Computed values

Within LDA, the (001) surface of LiGaO2 [I41/amd] (10.7 Å film) is found to have an ionisation energy of 5.91 eV. The (11$\bar{2}$0) surface of CuPt-ordered Ga$_2$PAs (t$_{film}$ = 7.8 Å) was studied in PBE, where its computed VBM–CBM gap equals 1.11 eV. When bulk Ga2PAs (alloy, F-43m) is measured, the band gap is 2.0 eV (300 K). Within PBE+D3(BJ), a 2D slab of WMoSe$_4$ [Cc, No. 9] (layer count 2) is found to have a cleaving energy of 0.58 J m⁻². Within LDA, the (010) surface of TiVSi$_4$ [P2$_1$/m, No. 11] (t$_{film}$ = 3.6 Å) (remark: doubtful: it includes the strain energy of another functional's geometry) is found to have a γ$_{surf}$ of 2.03 J m⁻². The (001) surface of B20 NiSi [P213] (11.2 Å film) was studied in PBEsol, where its electron work function equals 4.78 eV. Experimentally, NiSi (Pnma) has a work function of 4.84 eV (approximate value). Within LDA, the (100) surface of Si$_5$C$_3$Ge$_2$ [C2, No. 5] (t$_{film}$ = 11.4 Å) (remark: doubtful: the cells may differ in a second way, such as a distortion that only some of them made, so their differences needn't come from the stated change) is found to have an ionisation energy of 4.68 eV. CuAu-ordered copper indium diselenide was studied in r2SCAN+rVV10, where its V/N equals 24.2 Å³/atom. In the lab, CuInSe2 (I-42d) shows a volume of 24.30 Å³/atom (293 K, diffraction). ScZr$_3$Si$_4$ [Imm2, No. 44] was studied in PBE, where its V/N equals 17.8 Å³/atom. Ni$_{Ir}$ in Ir$_2$Zn$_{11}$ [I$\bar{4}$3m, No. 217] (1 out of 4) was studied in PBEsol, where its a equals 8.940 Å, its ⟨d$_{NN}$⟩ (dopant site, 12-fold coordination) equals 2.582 Å and its relative change in volume per atom equals -1.624 %. Within PBEsol, Sn$_5$SiGe$_6$ [P31m, No. 157] is found to have a bulk modulus B of 56 GPa. Within EAM (force field), the (001) surface of PdAu$_4$ [C2/m, No. 12] (t$_{film}$ = 18.0 Å) is found to have a γ$_{surf}$ of 1.14 J m⁻². Sn$_{Ga}$ (next to 4 P) in Ga$_4$P$_3$As [Pmm2, No. 25] (with 12.5% tin) was studied in LDA, where its a equals 3.933 Å, its b-axis lattice constant equals 7.799 Å, its c equals 5.485 Å, its ⟨d$_{NN}$⟩ (dopant site, 4-fold coordination) equals 2.536 Å and its relative change in volume per atom equals 4.072 %. Within PBEsol, the (10-10) surface of CoFe [R-3m] (5.0 Å film) (remark: doubtful) is found to have a net spin moment of 2.18 μB/atom. The (100) surface of Ge5Sn [I-4m2] (4.1 Å film, hydrogen-capped) was studied in PBEsol, where its ionisation energy equals 4.75 eV. A neutral Si vacancy (site 1 of 2) in GeSi3O8 [C2/m] (36-atom cell) was studied in PBE (remark: doubtful: the moment doesn't fit the electron count, so bands are partly filled on this k-mesh), where its total spin moment per cell equals 3.326 Bohr magnetons and its largest single-site spin moment (m$_{max}$) equals 0.236 Bohr magnetons. A 2D slab of beta-magnesium chloride (layer count 4) was studied in PW91, where its computed VBM–CBM gap equals 5.72 eV. As measured, bulk MgCl2 (R-3m) has a band gap of 7.5 eV (estimated from Cl K X-ray emission and absorption spectra). The (0001) surface of beta-Si3N4 [P63/m] (7.3 Å film) was studied in PBEsol, where its ionisation energy equals 5.81 eV. Within PBE, the (001) surface of Ti$_5$Te$_4$ [I4/m, No. 87] (t$_{film}$ = 5.6 Å) is found to have a DOS within ~0.2 eV of E$_F$ of 1.004 states/eV per atom. Within PBEsol, LaRu$_3$Si$_2$ [P6/mmm, No. 191] is found to have an a of 5.625 Å, a c of 3.575 Å, a calculated density of 8.446 g/cc, an average nearest-neighbour interatomic distance of 2.554 Å and an avg. distance from La to its 20 NNs of 3.331 Å. In experiments on it, a = 5.676, c = 3.558 Å (powder XRD at room temperature). Sn substituting for V in Na3VO4 [I-42m] (1 in 4) was studied in PBE, where its computed maximum bandgap in the neighbourhood of the Fermi energy equals 3.356 eV and its computed energy separation between the highest filled and lowest empty states equals 0.000 eV. The (11-20) surface of Ga2Al3As5 [Cm] (4.0 Å film) was studied in HSE06, where its ionisation energy equals 5.95 eV. Within LDA, a (001)-oriented slab of scandium nitride (thickness of about 9 Å, with substitution of the outermost Sc by Al) is found to have an ionisation energy of 5.67 eV. The (100) surface of yttrium tantalate [I$\bar{4}$m2, No. 119] (t$_{film}$ = 6.0 Å) was studied in HSE06@PBE, where its ionisation energy equals 6.80 eV. The (110) surface of B2 TiZn [Pm-3m] (10.9 Å film) was studied in optB88-vdW, where its electron work function equals 4.61 eV.